## tetragonal BaCdSbF (No. 129)
DFT-PBE results
volume: 26.7 Å³/atom
experimental value: volume 25.53 Å³/atom (200 K, diffraction)

## orthorhombic Fe$_{2}$CoNi$_{2}$ (No. 44)
EAM (force field) results
shear modulus (Hill average): 52.74 GPa
Young's modulus (Hill average): 141.4 GPa
highest zone-centre vibration of the computed cell: 288.1 cm⁻¹
Poisson's ratio (Hill average): 0.341
longitudinal speed of sound in a polycrystal: 5.066 km/s
transverse speed of sound in a polycrystal: 2.490 km/s

## YScInN3 (I4mm), neutral N vacancy (next to 4 In, 1 Sc and 1 Y), 30-atom cell
DFT-PBEsol results
calculated gap between filled and empty levels: 0.000 eV

## tetragonal lead monoselenide (No. 139), under +1% of biaxial strain in the (001) plane
DFT-PBEsol results
lattice constant a: 4.407 Å
lattice constant c: 6.071 Å

## rock-salt thorium nitride, Br-for-N substitution, 1 in 16
DFT-r2SCAN results
density of states within about 0.4 eV of the Fermi level: 0.424 states/eV per atom

## Mg3Sn (P63/mmc), (0001) surface, 12.9 Å film
DFT-r2SCAN results
surface energy: 0.54 J/m2

## trigonal Sc$_{2}$VN$_{3}$(10$\bar{1}$0) (No. 164), 5.3 Å film
r²SCAN+D3(BJ) results
work function: 2.91 eV

## trigonal CrGeTe$_{2}$(10$\bar{1}$0) (No. 164), 7.2 Å film
DFT (LDA) results
net moment: 0.99 μB/atom

## rhombohedral WSTe (No. 160), sheet, 1 layer
r²SCAN+D3(BJ) results
remark: doubtful
ionization energy: 4.42 eV

## orthorhombic ordered NiSi$_{0.5}$Ge$_{0.5}$ (No. 26)
RPBE results
remark: doubtful: it includes the strain energy of another functional's geometry
energy of formation: -0.35 eV/atom

## MgInPO5 (P21/c)
RPBE results
mean electron mass: 0.48 m_e

## monoclinic SnSi$_{2}$N$_{4}$ (No. 11)
PET-OMAD-S (machine-learned potential) results
elastic Debye temperature: 542.9 K

## orthorhombic V$_{3}$CrO$_{8}$ (No. 65)
DFT-r2SCAN results
density of states within about 0.4 eV of the Fermi level: 0.341 states/eV per atom
spin polarisation near the Fermi level: 98.15 %
largest spin moment on one atom: 2.161 μB

## fluorite-type strontium difluoride(1 1 1), 13.3 Å film
PBEsol+D3(BJ) results
ionization energy: 7.40 eV
experimental value: SrF2 (Fm-3m): ionisation energy 10.96 eV (printed as work function, Fermi energy plus half the gap)

## cubic elemental ruthenium(1 1 1) (No. 225), 6.5 Å film
DFT-PBE results
work function: 5.05 eV
experimental value: Ru (P63/mmc): work function 4.6 eV (polycrystal)

## PtNiGeSi (Pmn21), (100) surface, 5.3 Å film
DFT-PBE results
remark: doubtful: it includes the strain energy of another functional's geometry
surface energy: 1.43 J/m2

## TiWAl4 (I-4m2), Hf substituting for Ti, 1 in 4
DFT-PBE results
density of states within about 0.4 eV of the Fermi level: 0.592 states/eV per atom

## LiBi (P4/mmm), (110) surface, 7.1 Å film
DFT (LDA) results
density of states within about 0.2 eV of the Fermi level: 0.512 states/eV per atom

## WZ indium monophosphide(10$\bar{1}$0), 3.6 Å film
HSE03 results
calculated smallest direct gap: 2.264 eV
experimental value: InP (P63mc): band gap 1.42 eV (nanostructure, 300 K, photoluminescence)

## trigonal TaWSSe$_{3}$ (No. 156), neutral S self-interstitial, 24-atom cell
rVV10 results
largest shift of a host atom: 1.802 Å

## Mg2GeSiO6 (R3), neutral Ge vacancy, 40-atom cell, from the pure elements
MACE-MPA-0+D3(BJ) (machine-learned potential) results
defect formation energy: 11.23 eV

## trigonal HfZrCN (No. 156), Na-for-Hf substitution, 1 in 9
DFT-PBEsol results
density of states within about 0.4 eV of the Fermi level: 0.314 states/eV per atom

## Cs₄HFI₂ (Cmmm), O replacing F, substituted fraction x = 1/4
DFT-PBE results
lattice constant a: 12.44 Å
lattice constant b: 13.04 Å
lattice constant c: 4.334 Å
mean distance from the doped site to its 4 nearest neighbours: 3.034 Å
change in volume per atom: 0.504 %

## PdNiGeSi (Pmn21), (100) surface, 5.2 Å film
DFT-PBEsol results
density of states within about 0.2 eV of the Fermi level: 0.444 states/eV per atom

## monoclinic Co$_{3}$Ni$_{2}$Si$_{10}$(0 0 1) (No. 12), 8.0 Å film
r²SCAN+rVV10 results
work function: 5.20 eV

## orthorhombic TiWO$_{5}$ (No. 31)
DFT-PBE results
hole mass (harmonic mean over directions): 2.349 m_e
shear modulus (Hill average): 48.50 GPa
Young's modulus (Hill average): 128.9 GPa

## trigonal zirconium(IV) molybdate (No. 164), sheet, 1 layer
PBE+D3(BJ) results
ionization energy: 8.81 eV

## monoclinic Mo$_{3}$SeS$_{5}$ (No. 8)
GFN1-xTB (tight binding) results
remark: doubtful: it relaxed to a cell whose proportions differ from the given one's by over 8%
volume: 18.1 Å³/atom

## CdI2-type MgI2 (P-3m1), sheet, 1 layer
PBE+D3(BJ) results
calculated band gap: 3.65 eV

## monoclinic ordered Hf$_{0.5}$Ti$_{0.5}$Ge(0 1 0) (No. 11), 11.4 Å film
LDA (VWN) results
density of states at the Fermi level: 0.544 states/eV per atom

## rock-salt ZrN (Fm-3m), (001) surface, 18.2 Å film
DFT (LDA) results
remark: doubtful: it includes the strain energy of another functional's geometry
surface energy: 1.81 J/m2

## cubic germanium(1 1 0) (No. 206), 7.3 Å film, hydrogen-capped
DFT (LDA) results
electron affinity: 4.00 eV